First-principles data

crystal  symmetry  case  experimental value  method  remark  volume [Å³ per atom]
NiTiGe  P6̄m2  -  -  OFR2  -  13.5
Ni₇Ti  P6̄m2  -  -  PBEsol  -  10.8
InGaAl2N4  P3m1  -  -  MACE-MPA-0 (machine-learned potential)  -  12.2
Au₅Cr₃  Cmmm  -  -  PBEsol  not the ground state  16.3
Cu2ZnSnS4  Ama2  +0.8% uniaxial strain along [100]  unstrained Cu2ZnSnS4 (I-4): volume 20.02 Å³/atom (293 K, diffraction)  r2SCAN  -  20.0
Mg5MnPt6  Immm  -  -  r2SCAN  not the ground state  15.4
CoLaGe₂  Cmcm  -  -  PET-OMat-S (machine-learned potential)  -  19.5
RhCo  Pnma  -  -  PBEsol  -  12.1
Pt₂Co₃Si₅  P4/mmm  -  -  PBEsol  -  11.9
CoSi  C2/m  -  -  r2SCAN  -  11.5
SnHg₂STeSe  Cmcm  -  -  PET-OMat-S (machine-learned potential)  -  26.4
Pd7Al  I4/mmm  -0.8% biaxial strain in the (001) plane  -  GFN1-xTB (tight binding)  -  15.3
GaAl3As4  R3m  -1% biaxial strain in the (0001) plane  -  PBEsol  -  22.5
BaSr2AlO4F  I4/mcm  -2.4% biaxial strain in the (110) plane  -  SevenNet-l3i5 (machine-learned potential)  -  14.8
Mn₆Mo₂NbSi₃  C2/m  -  -  SevenNet-l3i5 (machine-learned potential)  -  12.5
AlTi₂SmN  P4/mmm  at 1.5 GPa  -  SevenNet-0 (machine-learned potential)  -  17.2